{"compound": "Li3ScGa2S6", "system": "sheet, on the lattice of Li3AlGa2S6", "method": "PBEsol", "ionization potential [eV]": 7.09}
{"compound": "SiO₂", "space_group": "P6₂22, no. 180", "system": "-0.75% uniaxial strain along [1-100]", "method": "PET-OMat-S (machine-learned potential)", "volume [Å³/atom]": 14.0, "experiment": "unstrained SiO2 (P6222): volume 13.23 Å³/atom (diffraction)"}
{"compound": "CdRhGe₃", "space_group": "I4mm, no. 107", "method": "PBE", "remark": "doubtful: it includes the strain energy of another functional's geometry", "formation energy [eV/atom]": -0.03}
{"compound": "SrCaHfTaO₆", "space_group": "I4̄, no. 82", "method": "MACE-MPA-0 (machine-learned potential)", "remark": "without LO-TO splitting", "highest zone-center phonon [cm-1]": 702}
{"compound": "Sc₂BiAlO₆", "space_group": "R3, no. 146", "method": "MACE-MPA-0+D3(BJ) (machine-learned potential)", "formation energy [eV/atom]": -2.99}
{"compound": "buetschliite (K₂CaC₂O₆)", "system": "-1.5% biaxial strain in the (0001) plane", "method": "LDA", "hole mass (harmonic mean over directions) [m_e]": 1.930, "energy relative to the unstrained cell [meV/atom]": 3.012, "mean in-plane stress, positive in tension [GPa]": -2.209}
{"compound": "Sr₂ZrTiO₆", "space_group": "I4/m, no. 87", "system": "+1.5% biaxial strain in the (001) plane", "method": "PBE", "volume [Å³/atom]": 13.5}
{"compound": "ordered Ge₁.₅Si₁.₅N₄", "space_group": "R3, no. 146", "system": "-0.75% uniaxial strain along [0001]", "method": "PET-OMAD-S (machine-learned potential)", "volume [Å³/atom]": 10.4}
{"compound": "Li2MgPb", "space_group": "P63/mmc", "method": "PBEsol", "volume [Å³/atom]": 22.1, "experiment": "Li2MgPb (Fm-3m): volume 19.49 Å³/atom (diffraction)"}
{"compound": "Ruddlesden–Popper Sr3V2O7", "space_group": "I4/mmm", "system": "+2% uniaxial strain along [001]", "method": "PBEsol", "density of states within about 0.4 eV of the Fermi level [states/eV per atom]": 0.302, "energy relative to the unstrained cell [meV/atom]": 3.041, "uniaxial stress, positive in tension [GPa]": 4.280}
{"compound": "Pb₄SnTe₅", "space_group": "I4/mmm, no. 139", "method": "GFN1-xTB (tight binding)", "bulk modulus [GPa]": 97}
{"compound": "TiCo₆Al₆", "space_group": "P6/mmm, no. 191", "method": "SevenNet-l3i5 (machine-learned potential)", "formation energy [eV/atom]": -0.46}
{"compound": "CdO", "space_group": "F4̄3m, no. 216", "method": "PBE", "density [g/cm³]": 6.229, "mean distance to the nearest neighbour [Å]": 2.232, "lattice constant a [Å]": 5.154, "shortest distance from Cd to another atom [Å]": 2.232, "experiment": "CdO (Fm-3m): density 8.15 g/cm³ (293 K, crystalline)"}
{"compound": "BaMg2P2", "space_group": "P-3m1", "system": "+2.25% biaxial strain in the (0001) plane", "method": "HSE06@PBE", "calculated band gap [eV]": 1.78}
{"compound": "Mn₂CoCuSb₂", "space_group": "R3m, no. 160", "method": "PBE", "volume [Å³/atom]": 17.5}
{"compound": "ordered CdS₀.₅Se₀.₅", "space_group": "R3m, no. 160", "system": "R3m order with 25% unlike pairs", "method": "PBE", "lattice constant a [Å]": 4.288, "lattice constant c [Å]": 84.14, "density [g/cm³]": 4.995, "mean distance to the nearest neighbour [Å]": 2.607}
{"compound": "ZrSi", "space_group": "P6₃/mmc, no. 194", "method": "PBE+D2", "remark": "doubtful", "density of states within about 0.2 eV of the Fermi level [states/eV per atom]": 0.195}
{"compound": "In3AlO6", "space_group": "R3", "method": "SevenNet-l3i5+D3(BJ) (machine-learned potential)", "elastic constant C44 [GPa]": 70.53, "Poisson's ratio (Hill average)": 0.311, "longitudinal speed of sound in a polycrystal [km/s]": 6.389, "transverse speed of sound in a polycrystal [km/s]": 3.349, "elastic Debye temperature [K]": 490.7}
{"compound": "ordered GeS₀.₇₅Se₀.₂₅", "space_group": "R3̄m, no. 166", "system": "at 1.5 GPa", "method": "PBE", "lattice constant a [Å]": 3.854, "lattice constant c [Å]": 37.74, "density [g/cm³]": 4.778, "mean distance to the nearest neighbour [Å]": 2.715}
{"compound": "HfSi3C2Ge2", "space_group": "P3m1", "method": "PBEsol", "volume [Å³/atom]": 14.7}
{"compound": "rutile NiF₂", "space_group": "P4₂/mnm, no. 136", "method": "PBEsol", "volume [Å³/atom]": 10.9, "experiment": "volume 11.11 Å³/atom (diffraction)"}
{"compound": "Ta₂W₃C₂N₃", "space_group": "Pm, no. 6", "method": "SevenNet-l3i5 (machine-learned potential)", "bulk modulus [GPa]": 352}
{"compound": "Sc₂YInN₄", "space_group": "Pmm2, no. 25", "method": "PW91", "volume [Å³/atom]": 12.7}
{"compound": "GeS₂", "system": "atomically thin sheet, +0.8% biaxial strain in its plane", "method": "PBE", "lowest optical phonon at the zone centre (negative if imaginary) [cm⁻¹]": 123.8}
{"compound": "In2GaAlSb4", "space_group": "P3m1", "method": "PBE", "density [g/cm³]": 5.077, "mean distance to the nearest neighbour [Å]": 2.757, "lattice constant a [Å]": 4.530, "lattice constant c [Å]": 14.97, "mean distance from the Sb site to its 4 nearest neighbours [Å]": 2.786}
{"compound": "ZrSiC₂", "space_group": "P6₃mc, no. 186", "system": "+1.5% biaxial strain in the (0001) plane", "method": "LDA", "electron effective mass [m_e]": 0.51}
{"compound": "Zr2Rh", "space_group": "I4/mcm", "system": "-2.25% biaxial strain in the (001) plane", "method": "PBEsol", "volume [Å³/atom]": 18.8}
{"compound": "NiAuSn₈", "space_group": "C222, no. 21", "system": "+4.5% uniaxial strain along [001]", "method": "PET-OMAD-S (machine-learned potential)", "energy relative to the unstrained cell [meV/atom]": 10.57, "uniaxial stress, positive in tension [GPa]": 3.144}
{"compound": "PtSn", "space_group": "Pm3̄m, no. 221", "method": "SevenNet-l3i5 (machine-learned potential)", "shear modulus (Hill average) [GPa]": 1.25, "Young's modulus (Hill average) [GPa]": 3.73, "elastic constant C11 [GPa]": 120.9, "elastic constant C12 [GPa]": 114.2, "elastic constant C44 [GPa]": 0.55, "Poisson's ratio (Hill average)": 0.495}
{"compound": "ordered Sn₀.₅Si₀.₅Se₂", "space_group": "C2, no. 5", "method": "MACE-MPA-0 (machine-learned potential)", "remark": "without LO-TO splitting", "highest zone-center phonon [cm-1]": 377}
{"compound": "La₂RuAlO₆", "space_group": "I4/m, no. 87", "system": "+0.75% biaxial strain in the (001) plane", "method": "PBE", "calculated band gap [eV]": 0.00}
{"compound": "AgCuAuSn", "space_group": "F-43m", "method": "PBEsol", "formation energy [eV/atom]": 0.02}